Simulation summary

crystal, symmetry, theory, volume [Å³/atom], expt.
CuO4Pt3, No. 223, DFT-r2SCAN, 11.5, -
ZnAl2GeO6, R3, DFT-r2SCAN, 9.1, -
Na3PtH3Cl, Pmmm, DFT-r2SCAN, 15.1, -
potassium hexafluoroarsenate (KAsF6), No. 156, r²SCAN+rVV10, 15.3, "KAsF6 (R-3): volume = 14.17 Å³/atom (291 K, diffraction)"
Os3TcZr4, No. 229, DFT-r2SCAN, 17.5, -
OsTa, No. 51, DFT-r2SCAN, 16.0, -
Li4ScAl3, Im-3m, DFT-r2SCAN, 16.7, -
CaGa2Ge2Zn4, No. 123, DFT-r2SCAN, 17.8, -
Hf3Tc2Zn, No. 164, DFT-r2SCAN, 17.4, -
CaCoO6Si2, No. 15, r²SCAN+U, 11.1, volume = 11.09 Å³/atom (diffraction)
Sn5Sr19Te24, No. 6, r²SCAN+rVV10, 36.3, -
CoHf2P, No. 59, DFT-r2SCAN, 15.9, -
pyrargyrite (Ag3SbS3), R3c, DFT-r2SCAN, 22.8, volume = 21.91 Å³/atom (diffraction)
CaNaSb, No. 129, DFT-r2SCAN, 29.3, -
TlRhS2, R-3m, DFT-r2SCAN, 20.3, -
Sr2RhIr3, R-3m, DFT-PBEsol, 18.5, -